## MoLiPO (space group #51), -1.2% (100) biaxial strain
OFR2 results
mean density of states in a window of roughly ±0.2 eV centred on E_F: 0.615 states/eV per atom
strain energy: 1.662 meV atom⁻¹
half-trace of the in-plane stress tensor (compression negative): -2.003 GPa

## NiS2 (space group #166)
rVV10 results
mean density of states in a window of roughly ±0.2 eV centred on E_F: 0.518 states/eV per atom
mean Fermi speed: 3.183 10⁵ m/s

## Ag2CuAl2 (space group C2/m)
PBEsol results
mean density of states in a window of roughly ±0.2 eV centred on E_F: 0.244 states/eV per atom

## HfTaSeTe3 (space group Pm), +2% biaxial strain in the (001) plane, other dimensions held
rVV10 results
mean density of states in a window of roughly ±0.2 eV centred on E_F: 0.521 states/eV per atom
strain energy: 7.437 meV atom⁻¹
half-trace of the in-plane stress tensor (compression negative): 1.936 GPa

## Co6WTa (space group #107)
vdW-DF results
mean density of states in a window of roughly ±0.2 eV centred on E_F: 1.076 states/eV per atom

## ZnPd2Y (space group #166)
rMS-RPBEl results
mean density of states in a window of roughly ±0.2 eV centred on E_F: 0.484 states/eV per atom
mean Fermi speed: 5.974 10⁵ m/s
total-energy difference E − E_Pmma: -59.26 meV atom⁻¹

## Ru9Al (space group P-6m2)
rSCAN results
mean density of states in a window of roughly ±0.2 eV centred on E_F: 0.777 states/eV per atom

## Zr2Ba2S5 (space group #123)
r2SCAN results
mean density of states in a window of roughly ±0.2 eV centred on E_F: 0.417 states/eV per atom
modulus of rigidity (Hill average): 32.06 GPa
aggregate Young's modulus Y (VRH): 82.20 GPa
c11: 157.1 GPa
c12: 61.48 GPa
c13: 29.02 GPa

## PuSe2 (space group P4/nmm)
MS-B86bl results
mean density of states in a window of roughly ±0.2 eV centred on E_F: 2.054 states/eV per atom
spin polarisation in the vicinity of the Fermi level: 93.23 %
largest local spin magnetic moment μ_spin: 5.086 μ_B

## Ag6ZnGa (space group P4/mmm)
vdW-DF3-opt2 results
mean density of states in a window of roughly ±0.2 eV centred on E_F: 0.324 states/eV per atom

## Zn3Ga2RuSc3 (space group #189)
HSE06 results
mean density of states in a window of roughly ±0.2 eV centred on E_F: 0.695 states/eV per atom

## NiAg2SiTe4 (space group #121)
r²SCAN-L results
mean density of states in a window of roughly ±0.2 eV centred on E_F: 0.675 states/eV per atom

## Cu3MoTe4 (space group #215)
LDA results
mean density of states in a window of roughly ±0.2 eV centred on E_F: 0.774 states/eV per atom

## Nb4Ta5 (space group #69), uniaxial strain ∥ [010]: -0.75%
r2SCAN results
mean density of states in a window of roughly ±0.2 eV centred on E_F: 1.273 states/eV per atom

## Pt4W (space group #87), +2.4% (110) biaxial strain
PBEsol results
mean density of states in a window of roughly ±0.2 eV centred on E_F: 0.865 states/eV per atom
strain energy: 22.06 meV atom⁻¹
half-trace of the in-plane stress tensor (compression negative): 9.487 GPa

## Cu2Se (space group #164)
PBEsol results
mean density of states in a window of roughly ±0.2 eV centred on E_F: 0.457 states/eV per atom
c11: 152.1 GPa
c12: 88.24 GPa
c13: 79.30 GPa
c33: 109.0 GPa
c44: 10.18 GPa

## Al3Y2Si2 (space group #12), -1.2% (100) biaxial strain
mBEEF results
mean density of states in a window of roughly ±0.2 eV centred on E_F: 0.271 states/eV per atom

## Hf2Mg2C (space group R-3m)
r2SCAN results
mean density of states in a window of roughly ±0.2 eV centred on E_F: 0.372 states/eV per atom

## TiNb4C4 (space group I4/m), +2% uniaxial strain along [110]
HSE03 results
mean density of states in a window of roughly ±0.2 eV centred on E_F: 0.407 states/eV per atom

## AlNiLa (space group #189), +0.8% (0001) biaxial strain
r2SCAN results
mean density of states in a window of roughly ±0.2 eV centred on E_F: 0.712 states/eV per atom
strain energy: 0.738 meV atom⁻¹
half-trace of the in-plane stress tensor (compression negative): 0.559 GPa

## AgCrNb2 (space group #123)
r2SCAN results
mean density of states in a window of roughly ±0.2 eV centred on E_F: 0.939 states/eV per atom
mean Fermi speed: 2.882 10⁵ m/s

## Ru2O3 (space group Cmcm), on the lattice of Fe2O3
LDA results
mean density of states in a window of roughly ±0.2 eV centred on E_F: 0.860 states/eV per atom

## ordered Al0.5Ga1.5NAs (space group #160)
r2SCAN results
mean density of states in a window of roughly ±0.2 eV centred on E_F: 0.107 states/eV per atom

## BiTe (space group #225), +0.75% (001) biaxial strain
PBEsol+SOC results
mean density of states in a window of roughly ±0.2 eV centred on E_F: 0.567 states/eV per atom
mean Fermi speed: 10.43 10⁵ m/s

## Sc2CoIn (space group P4/mmm)
LDA results
mean density of states in a window of roughly ±0.2 eV centred on E_F: 0.678 states/eV per atom
mean Fermi speed: 3.896 10⁵ m/s
largest local spin magnetic moment μ_spin: 0.000 μ_B

## InPtSi (space group #129), uniaxial strain ∥ [110]: +0.75%
TM results
mean density of states in a window of roughly ±0.2 eV centred on E_F: 0.318 states/eV per atom

## AuPt2Ca6 (space group #162), in the Sr6Pt2Au lattice
LDA (VWN) results
mean density of states in a window of roughly ±0.2 eV centred on E_F: 0.619 states/eV per atom

## Zr3Se2Te4 (space group #164), -2.25% (0001) biaxial strain
LDA results
mean density of states in a window of roughly ±0.2 eV centred on E_F: 0.307 states/eV per atom
half-trace of the in-plane stress tensor (compression negative): -2.587 GPa

## PtNiCo2W2Ti2 (space group #65), (001)-plane biaxial strain: +1%, cell clamped out of plane
vdW-DF-cx results
mean density of states in a window of roughly ±0.2 eV centred on E_F: 0.978 states/eV per atom

## RuIrO3 (space group #221)
r2SCAN results
remark: doubtful
mean density of states in a window of roughly ±0.2 eV centred on E_F: 0.469 states/eV per atom
spin polarisation in the vicinity of the Fermi level: -82.19 %

## L10 FeNi (space group P4/mmm), at 8 GPa
WC results
mean density of states in a window of roughly ±0.2 eV centred on E_F: 0.646 states/eV per atom
mean Fermi speed: 4.401 10⁵ m/s
spin polarisation in the vicinity of the Fermi level: -12.78 %
largest local spin magnetic moment μ_spin: 2.432 μ_B
measured: FeNi (alloy, Fm-3m) at ambient pressure: ordered moment = 2.6 μB (for Fe, neutron diffuse scattering)

## TiV2Si2C5 (space group #156), (0001)-plane biaxial strain: +1%, cell clamped out of plane
r2SCAN results
remark: doubtful: the average over energy may be far from the value at the Fermi level itself, and can even change the other way
mean density of states in a window of roughly ±0.2 eV centred on E_F: 0.417 states/eV per atom